Simulation summary

Crystal	Symmetry	measured	Theory	Remark	Result
Mn2CoGa	Imm2	Mn2CoGa (F-43m): net moment 0.512 μB/atom (at 2 K, by magnetometry, on a single crystal)	r2SCAN	the magnetic order is undecided	largest site-resolved magnetic moment 3.53 μ_B; magnetisation μ0M 0.00 T; unsigned degree of spin polarisation at EF 0.00 %; FM stabilisation energy against the most favourable competing order -98 meV per magnetic atom
NaCr3O8	C2/m, no. 12	-	r2SCAN+U	-	largest site-resolved magnetic moment 2.32 μ_B; magnetisation μ0M 0.00 T; FM stabilisation energy against the most favourable competing order -5 meV per magnetic atom
Ti4CO	Imma, no. 74	-	r2SCAN	the magnetic order is undecided	largest site-resolved magnetic moment 0.12 μ_B; magnetisation μ0M 0.12 T; unsigned degree of spin polarisation at EF 2 %; FM stabilisation energy against the most favourable competing order 3 meV per magnetic atom
Co3Pt7	C2/m, no. 12	-	r2SCAN	-	largest site-resolved magnetic moment 2.27 μ_B; magnetisation μ0M 0.72 T; unsigned degree of spin polarisation at EF 25 %; FM stabilisation energy against the most favourable competing order 30 meV per magnetic atom
YCrB4	Pbam, no. 55	-	r2SCAN	-	largest site-resolved magnetic moment 1.66 μ_B; magnetisation μ0M 0.00 T; unsigned degree of spin polarisation at EF 0.00 %; FM stabilisation energy against the most favourable competing order -224 meV per magnetic atom
Fe7Ni2	P-3m1, no. 164	-	r2SCAN	-	largest site-resolved magnetic moment 3.02 μ_B; magnetisation μ0M 2.38 T; unsigned degree of spin polarisation at EF 52 %; FM stabilisation energy against the most favourable competing order 119 meV per magnetic atom
Sc6FeSb2	P-62m, no. 189	-	r2SCAN	-	largest site-resolved magnetic moment 2.37 μ_B; magnetisation μ0M 0.04 T; unsigned degree of spin polarisation at EF 56 %; FM stabilisation energy against the most favourable competing order 21 meV per magnetic atom
FeCo3	Fm-3m	-	r2SCAN	-	largest site-resolved magnetic moment 2.94 μ_B; magnetisation μ0M 2.24 T; unsigned degree of spin polarisation at EF 71 %; FM stabilisation energy against the most favourable competing order 289 meV per magnetic atom
CaMnO3	Pnma	ordered moment 2.6 μB (for Mn)	r2SCAN	-	largest site-resolved magnetic moment 2.41 μ_B; magnetisation μ0M 0.00 T; FM stabilisation energy against the most favourable competing order -39 meV per magnetic atom
Cu2MnAlSe4	I-4, no. 82	-	HSE06	the magnetic order is undecided	largest site-resolved magnetic moment 4.33 μ_B; magnetisation μ0M 0.26 T; FM stabilisation energy against the most favourable competing order 79 meV per magnetic atom
MnCo3Ge2	P-3m1, no. 164	-	r2SCAN	-	largest site-resolved magnetic moment 3.29 μ_B; magnetisation μ0M 1.01 T; unsigned degree of spin polarisation at EF 57 %; FM stabilisation energy against the most favourable competing order 58 meV per magnetic atom
CrTiTaO6	P42nm	-	r2SCAN	-	largest site-resolved magnetic moment 2.39 μ_B; magnetisation μ0M 0.00 T; FM stabilisation energy against the most favourable competing order -5 meV per magnetic atom
Ba2ScUO6	Fm-3m, no. 225	-	r2SCAN	the magnetic order is undecided	largest site-resolved magnetic moment 0.88 μ_B; magnetisation μ0M 0.00 T; FM stabilisation energy against the most favourable competing order 0.0 meV per magnetic atom
Y3Ni4Ga4	I-43m, no. 217	-	r2SCAN	-	largest site-resolved magnetic moment 0.30 μ_B; magnetisation μ0M 0.09 T; unsigned degree of spin polarisation at EF 43 %; FM stabilisation energy against the most favourable competing order 13 meV per magnetic atom
Ag3GeO4	P-43n, no. 218	-	r2SCAN	-	largest site-resolved magnetic moment 0.16 μ_B; magnetisation μ0M 0.11 T; unsigned degree of spin polarisation at EF 79 %; FM stabilisation energy against the most favourable competing order 10 meV per magnetic atom
Sr2CoN2	I4/mmm, no. 139	-	r2SCAN	-	largest site-resolved magnetic moment 2.06 μ_B; magnetisation μ0M 0.00 T; FM stabilisation energy against the most favourable competing order -11 meV per magnetic atom
Ca4MnO5	I4/m, no. 87	-	r2SCAN	-	largest site-resolved magnetic moment 4.27 μ_B; magnetisation μ0M 0.00 T; FM stabilisation energy against the most favourable competing order -18 meV per magnetic atom
MgVO2	R-3m, no. 166	-	r2SCAN+U	-	largest site-resolved magnetic moment 2.18 μ_B; magnetisation μ0M 0.00 T; FM stabilisation energy against the most favourable competing order -257 meV per magnetic atom
calcium chromite (CaCr2O4)	Pnma, no. 62	ordered moment 2.88 μB (for Cr, 1.5 K, neutron powder diffraction)	r2SCAN	-	largest site-resolved magnetic moment 2.39 μ_B; magnetisation μ0M 0.00 T; FM stabilisation energy against the most favourable competing order -25 meV per magnetic atom
ABW-type CsFeSiO4	-	-	r2SCAN	-	largest site-resolved magnetic moment 3.70 μ_B; magnetisation μ0M 0.00 T; FM stabilisation energy against the most favourable competing order -21 meV per magnetic atom
SrMgCoN2	C2/m, no. 12	-	r2SCAN	-	largest site-resolved magnetic moment 1.62 μ_B; magnetisation μ0M 0.00 T; FM stabilisation energy against the most favourable competing order -151 meV per magnetic atom
BiTiRuO6	P312, no. 149	-	r2SCAN	-	largest site-resolved magnetic moment 1.54 μ_B; magnetisation μ0M 0.00 T; FM stabilisation energy against the most favourable competing order -32 meV per magnetic atom
Ba3Ag2	R-3, no. 148	-	r2SCAN+rVV10	the magnetic order is undecided	largest site-resolved magnetic moment 0.04 μ_B; magnetisation μ0M 0.02 T; unsigned degree of spin polarisation at EF 9 %
Gd3AlO6	P-1	-	r2SCAN	-	largest site-resolved magnetic moment 6.85 μ_B; magnetisation μ0M 0.00 T; FM stabilisation energy against the most favourable competing order -4 meV per magnetic atom